{"formula": "Ta3Co2WMo3", "sg": "R3", "xc": "PBE", "net magnetic moment μ [μB per atom]": 0.36}
{"formula": "Cu₃Ni₂", "sg": "R3̄m", "case": "(101̄1)-oriented surface, 8.7 Å film", "xc": "RPBE", "work function φ [eV]": 4.14}
{"formula": "Ga₃K₂", "sg": "I4/mmm", "case": "neutral gallium monovacancy (4-fold site), 30-atom cell, K-rich", "xc": "LDA", "formation enthalpy [eV]": 0.92}
{"formula": "2H beta-gallium selenide", "case": "two-dimensional structure, 3 layers", "lab value": "GaSe (P-6m2): ionisation energy 5.4 eV (ultraviolet photoemission in ultrahigh vacuum)", "xc": "LDA", "valence band maximum below the vacuum level [eV]": 5.37}
{"formula": "Pb₄Pd", "sg": "Ccce", "xc": "EAM (force field)", "mean atomic volume [Å³ per atom]": 28.9}
{"formula": "AlOCl", "sg": "Pmmn", "case": "sheet, 1 layer", "xc": "LDA", "valence band maximum below the vacuum level [eV]": 8.01}
{"formula": "ordered RuP₀.₅As₀.₅", "sg": "Pmc2₁", "xc": "PBE", "heat of formation [eV/atom]": -0.39}
{"formula": "CrB-type NiZr", "case": "(010)-oriented surface, 9.9 Å film", "xc": "r2SCAN", "N(E) within ~0.2 eV of EF [states/eV per atom]": 0.771}